DFT results

When CrIn2TeO8 in #65 is calculated with r²SCANh (remark: doubtful), the computed maximum bandgap in the neighbourhood of the Fermi energy is 1.429 eV.

We ran LDA on LuScB2O6 in R-3 and found that its computed maximum bandgap in the neighbourhood of the Fermi energy is 4.318 eV and its computed energy of the lowest unoccupied state relative to the highest occupied state is 4.318 eV.

We ran SCAN0 on monoclinic lanthanum orthotantalate and found that its computed maximum bandgap in the neighbourhood of the Fermi energy is 6.017 eV and its computed energy of the lowest unoccupied state relative to the highest occupied state is 6.017 eV.

When RbFeGaF$_6$ in P312 is calculated with PBEsol, the computed maximum bandgap in the neighbourhood of the Fermi energy is 1.883 eV and the computed energy of the lowest unoccupied state relative to the highest occupied state is 0.149 eV.

When a 2D sheet of GeGaSbSe is calculated with HSE12s, the computed maximum bandgap in the neighbourhood of the Fermi energy is 1.463 eV and the computed energy of the lowest unoccupied state relative to the highest occupied state is 1.463 eV.

When ordered Cd$_{0.5}$Hg$_{0.5}$S$_{0.25}$Te$_{0.75}$ in Pmm2 is calculated with SCAN0, the computed maximum bandgap in the neighbourhood of the Fermi energy is 1.189 eV and the computed energy of the lowest unoccupied state relative to the highest occupied state is 1.189 eV.

We ran HSE06 on Cd substituting for Tl (site 1 of 4) in Tl4SiS4 in Cc (12.5% Cd) and found that its computed maximum bandgap in the neighbourhood of the Fermi energy is 1.250 eV and its computed energy of the lowest unoccupied state relative to the highest occupied state is 0.000 eV. In the lab, undoped Tl4SiS4 (phase not stated) shows a band gap of 2.2 eV.

When a neutral thallium-on-rubidium antisite defect in RbTlS in R3m (36-atom cell) is calculated with HSE06, the computed maximum bandgap in the neighbourhood of the Fermi energy is 2.111 eV and the computed energy of the lowest unoccupied state relative to the highest occupied state is 2.111 eV.

When GaAl$_5$As$_6$ in C222 is calculated with HSE06, the computed maximum bandgap in the neighbourhood of the Fermi energy is 2.108 eV and the computed energy of the lowest unoccupied state relative to the highest occupied state is 2.108 eV.

When ordered Sn$_{0.4}$Ge$_{0.6}$Te in Cm is calculated with DD-PBE0, the computed maximum bandgap in the neighbourhood of the Fermi energy is 0.522 eV and the computed energy of the lowest unoccupied state relative to the highest occupied state is 0.522 eV.

We ran PBEsol+D3(BJ) on barium substituting for lanthanum in SrLa$_2$O$_4$ in Cmcm (25% Ba) and found that its computed maximum bandgap in the neighbourhood of the Fermi energy is 2.403 eV and its computed energy of the lowest unoccupied state relative to the highest occupied state is 0.000 eV.

When nickel substituting for molybdenum in La$_2$MoO$_6$ in I4$_1$/acd (1 in 4) is calculated with GW (G₀W₀@PBEsol), the computed maximum bandgap in the neighbourhood of the Fermi energy is 2.170 eV and the computed energy of the lowest unoccupied state relative to the highest occupied state is 1.559 eV. In the lab, La2MoO6 (I41/acd) shows an optical gap of 3.65 eV (at an unstated temperature, by reflection spectroscopy, on a powder).

When a neutral S interstitial in PbCd5S6 in Pm (24-atom cell) is calculated with HSE06, the computed maximum bandgap in the neighbourhood of the Fermi energy is 1.665 eV and the computed energy of the lowest unoccupied state relative to the highest occupied state is 1.665 eV.

We ran HSE06 on scandium substituting for yttrium in yttrium monoaluminate (YAlO$_3$) in R$\bar{3}$c (1 in 8) and found that its computed maximum bandgap in the neighbourhood of the Fermi energy is 6.313 eV and its computed energy of the lowest unoccupied state relative to the highest occupied state is 6.313 eV.

We ran PBE0-1/3 on In$_5$GaP$_4$Sb$_2$ in Pm and found that its computed maximum bandgap in the neighbourhood of the Fermi energy is 1.377 eV and its computed energy of the lowest unoccupied state relative to the highest occupied state is 1.377 eV.

When a neutral oxygen monovacancy (3-fold site) in BaTi$_2$Nb$_2$O$_6$ in P4/mmm (33-atom cell) is calculated with HSE06, the computed maximum bandgap in the neighbourhood of the Fermi energy is 0.273 eV and the computed energy of the lowest unoccupied state relative to the highest occupied state is 0.273 eV.

We ran TPSSh on a neutral titanium monovacancy in Ti$_2$HgBr$_4$ in C2/m (28-atom cell) (remark: doubtful: a hybrid seldom loses a moment, so this one has probably kept a false state from its start) and found that its computed maximum bandgap in the neighbourhood of the Fermi energy is 0.636 eV, its computed energy of the lowest unoccupied state relative to the highest occupied state is 0.636 eV, its net magnetic moment of the simulation cell (spin only) is 0.000 μB and its largest local spin magnetic moment μ$_{spin}$ is 0.012 μB.

When a neutral Cd interstitial in Mg2CdZn4O7 in Cm (28-atom cell) is calculated with r²SCAN+D3(BJ)-ATM, the computed maximum bandgap in the neighbourhood of the Fermi energy is 1.673 eV and the computed energy of the lowest unoccupied state relative to the highest occupied state is 1.673 eV.

We ran HSE06 on tellurium substituting for antimony (next to 4 Ga) in Ga$_5$AlAs$_4$Sb$_2$ in P3m1 (1 in 8) and found that its computed maximum bandgap in the neighbourhood of the Fermi energy is 0.260 eV and its computed energy of the lowest unoccupied state relative to the highest occupied state is 0.000 eV.

When Ba substituting for Sr in SrMoF6 in P312 (1 in 6) is calculated with LC-ωPBE (remark: doubtful), the computed maximum bandgap in the neighbourhood of the Fermi energy is 8.642 eV.

We ran TASK on S substituting for O in delafossite CuGaO2 in R-3m (5.56% S) and found that its computed maximum bandgap in the neighbourhood of the Fermi energy is 1.802 eV and its computed energy of the lowest unoccupied state relative to the highest occupied state is 1.802 eV. Experimentally, undoped CuGaO2 (R-3m) has a band gap of 2.55 eV (powder, optical absorption).

When ZnBiO$_3$ in P$\bar{1}$ is calculated with HSE06 (remark: doubtful), the computed maximum bandgap in the neighbourhood of the Fermi energy is 2.194 eV.

When zinc substituting for scandium in wolframite-type scandium orthotantalate in P2/c (1 in 4) is calculated with HSE06, the computed maximum bandgap in the neighbourhood of the Fermi energy is 5.064 eV, the computed energy of the lowest unoccupied state relative to the highest occupied state is 0.000 eV, the net magnetic moment of the simulation cell (spin only) is 1 μB and the largest local spin magnetic moment μ$_{spin}$ is 0.218 μB.

When Sr2PdTeO6 in C2/m is calculated with HSE06, the computed maximum bandgap in the neighbourhood of the Fermi energy is 3.237 eV and the computed energy of the lowest unoccupied state relative to the highest occupied state is 3.237 eV.

We ran HSE06 on arsenic substituting for sulfur in AuGaS$_2$ in R$\bar{3}$m (1 in 14) and found that its computed maximum bandgap in the neighbourhood of the Fermi energy is 1.148 eV and its computed energy of the lowest unoccupied state relative to the highest occupied state is 0.000 eV.

When a neutral boron monovacancy (3-fold site) in KBOC (K$_3$B$_6$O$_{10}$Cl) in R3m (60-atom cell) is calculated with HSE06, the computed maximum bandgap in the neighbourhood of the Fermi energy is 3.436 eV, the computed energy of the lowest unoccupied state relative to the highest occupied state is 2.604 eV, the net magnetic moment of the simulation cell (spin only) is 1 μB and the largest local spin magnetic moment μ$_{spin}$ is 0.648 μB.

When a 2D sheet of HfSn$_4$SSe$_9$ is calculated with r²SCAN, the computed maximum bandgap in the neighbourhood of the Fermi energy is 0.629 eV and the computed energy of the lowest unoccupied state relative to the highest occupied state is 0.629 eV.

When a neutral O vacancy (site 3 of 3) in LaCuO3 in P21/c (40-atom cell) is calculated with r²SCAN+D4, the computed maximum bandgap in the neighbourhood of the Fermi energy is 0.502 eV and the computed energy of the lowest unoccupied state relative to the highest occupied state is 0.412 eV.

When a neutral phosphorus monovacancy (next to 2 Ga and 2 In) in InGa$_2$P$_2$Sb in Cm (36-atom cell) is calculated with r²SCAN+D3(BJ), the computed maximum bandgap in the neighbourhood of the Fermi energy is 0.247 eV and the computed energy of the lowest unoccupied state relative to the highest occupied state is 0.000 eV.

When oxygen substituting for phosphorus in Al$_2$NP in R3m (1 in 7) is calculated with HSE06+D3(BJ), the computed maximum bandgap in the neighbourhood of the Fermi energy is 0.874 eV and the computed energy of the lowest unoccupied state relative to the highest occupied state is 0.000 eV.

We ran HSEsol on C substituting for Ge (next to 4 Ge) in Ge3Si7 in I-4m2 (1 in 9) and found that its computed maximum bandgap in the neighbourhood of the Fermi energy is 1.019 eV and its computed energy of the lowest unoccupied state relative to the highest occupied state is 1.019 eV. In the lab, Si0.70Ge0.30 (alloy, amorphous) shows an optical gap of 1.5 eV (film, hydrogenated (a-Si1-xGex:H)).

When a neutral selenium monovacancy in K$_2$HgSnSe$_4$ in I$\bar{4}$2m (32-atom cell) is calculated with HSE06, the computed maximum bandgap in the neighbourhood of the Fermi energy is 2.053 eV and the computed energy of the lowest unoccupied state relative to the highest occupied state is 2.053 eV. In experiments on undoped K2HgSnSe4 (tetragonal), the band gap is 2.01 eV.